Simulation summary

formula; symmetry; system; expt.; functional; remark; result
Ag3Sb; Pmmn; neutral Ag interstitial, 32-atom cell, Ag-rich; -; GGA-PBE; -; formation energy E_f 1.89 eV
indium gallium nitride (InGa₄N₅); I-4, no. 82; -; InGa4N5 (alloy, P63mc): band gap = 2.58 eV (film, 51 nm, band-edge photoluminescence peak); HSE06 hybrid DFT; -; "calculated largest energy gap near the Fermi level 2.350 eV; calculated ε(lowest unoccupied) − ε(highest occupied) 2.350 eV"
Ag₆AlSn intermetallic; Pmm2, no. 25; neutral v_Sn center, 32-atom cell, from the pure elements; -; GGA-PBE; doubtful; formation energy E_f 0.96 eV
PdNiGeSi(110) surface; Pmm2, no. 25; 7.0 Å film; -; GGA-PBEsol; -; "mean distance to the closest neighbouring atom 2.412 angstrom; vertical distance between the film's topmost and bottommost nuclei 4.754 angstrom; shortest interatomic distance d_min 2.352 angstrom"
titanium nickel silicide (TiNiSi₄); R-3m, no. 166; -; -; GGA-PBE; -; E_f -0.34 eV per atom
titanium sulfide (TiS₂); P6₃/mmc, no. 194; two-dimensional crystal, 4 layers; -; rev-vdW-DF2; -; "mean distance to the closest neighbouring atom 2.441 angstrom; out-of-plane distance between the outermost atoms 21.24 angstrom; average interlayer distance d 6.074 angstrom"
Mn₂SeSO₈; Amm2, no. 38; -; -; r2SCAN meta-GGA; -; atomic volume 12.6 Å^3/atom
tantalum niobium carbide (Ta₂NbC₃); I4/mmm, no. 139; (001) facet, 6.7 Å film; -; GGA-PBEsol; -; surface energy σ 1.75 J m-2